Calculated properties

Formula; Symmetry; Case; experiment; Method; Remark; Phonon-induced electrical resistivity parallel to the basal plane at 300 K [μΩ-cm]; c-axis resistivity due to electron-phonon scattering at 300 K [μΩ-cm]; e-ph coupling constant; Electronic mean free path ℓ at 300 K [nm]
IrRh3; P-6m2; -; -; DFT-r2SCAN; -; 12.07; 8.750; 0.576; 4.218
TiNbIr6; P4/mmm; -; -; DFT-r2SCAN; -; 10.05; 11.57; 0.282; 11.73
AuCu3; P63/mmc; in the unit cell of PdCu3; "unstrained AuCu3 (Pm-3m): resistivity 4.6 μΩ cm (ordered, slow cooled from 400 C, before irradiation); unstrained AuCu3 (Pm-3m): resistivity 5.5 μΩ cm (equilibrium atomic order at 150 C; measurement temperature not clearly stated); unstrained AuCu3 (ordered, Pm-3m): electron–phonon coupling constant 0.13 (4.2 K, ordered (annealed) alloy, point-contact lambda derived from spectra, point-contact spectroscopy)"; DFT-r2SCAN; -; 3.749; 2.340; 0.171; 29.21
AgW4; I4/mmm; -; -; DFT-r2SCAN; -; 106.2; 71.94; 1.390; 2.101
CoAuIn3; P3m1; at 3 GPa; -; DFT-PBEsol; -; 8.498; 17.41; 0.145; 19.10
LiGaTe2 (lithium gallium ditelluride); R-3m; -; -; DFT-r2SCAN; -; 234.1; 822.7; 1.375; 1.755
AlMoNbW; P4mm; in the unit cell of TiNbMoAl; -; DFT-PBEsol; -; 69.90; 84.57; 1.063; 1.539
BCd; R-3m; in the unit cell of MgB; -; DFT-r2SCAN; -; 6.734; 6.500; 0.917; 16.87
LaNi2P2; I4/mmm; at 2.5 GPa; LaNi2P2 (I4/mmm) at ambient pressure: resistivity 152 μΩ cm (polycrystal, 300 K, four-probe ac); DFT-PBEsol; -; 26.06; 15.79; 0.318; 8.273
HfNbMo2; P4/mmm; -; -; DFT-r2SCAN; -; 15.80; 16.66; 0.931; 4.445
BaGe2RhSn; I4mm; in the unit cell of BaNiSnGe2; -; DFT-r2SCAN; -; 22.79; 19.72; 0.348; 10.24
Ga2GeZr; I4/mmm; -; -; DFT-r2SCAN; -; 33.73; 30.01; 0.909; 3.505
ScTe (scandium monotelluride); P4/nmm; -; -; DFT-PBEsol; -; 27.57; 126.1; 0.429; 4.617
BaGa4Si3; P4/mmm; -; -; DFT-PBEsol; -; 9.648; 68.15; 0.447; 10.73
Y2Pt3Cu; R-3m; on the lattice of Y2Ru3Cu; -; DFT-PBEsol; -; 40.74; 21.71; 0.418; 4.661
rock-salt zirconium mononitride; Fm-3m; (111) biaxial strain, ε = +3%; "unstrained ZrN (Fm-3m): electron–phonon coupling constant 0.6266 (by McMillan's formula); unstrained ZrN (fcc, Fm-3m): resistivity 21 μΩ cm"; DFT-PBEsol; -; 13.23; 12.35; 0.713; 5.638
Sr2Pt3Sn; R-3m; on the lattice of Sr2Rh3Sn; -; DFT-PBEsol; -; 26.43; 10.84; 0.377; 7.683
LaNiSi2; R3m; in the unit cell of SrNiSi2; -; DFT-PBEsol; -; 35.18; 60.02; 0.419; 4.638
TiZnZr4; P4/mmm; -; -; DFT-r2SCAN; doubtful; 79.43; 184.3; 2.080; 1.441
Cd5Pt; P-62m; in the unit cell of PtAg5; -; DFT-PBEsol; -; 4.452; 3.728; 0.197; 24.77
BaPb3-type yttrium trialuminide; -; -; -; DFT-PBEsol; -; 17.39; 16.74; 0.272; 11.97
BaGa2Li2Mg2; R-3m; in the unit cell of Li2BaMg2Si2; -; DFT-PBEsol; -; 42.73; 120.2; 0.833; 3.457
AlLaSi2; P-3m1; -; -; DFT-r2SCAN; -; 20.39; 175.5; 0.386; 8.863
Hf4In2CO; P-3m1; on the lattice of Ti4In2CO; -; DFT-PBEsol; -; 38.52; 93.92; 0.604; 6.059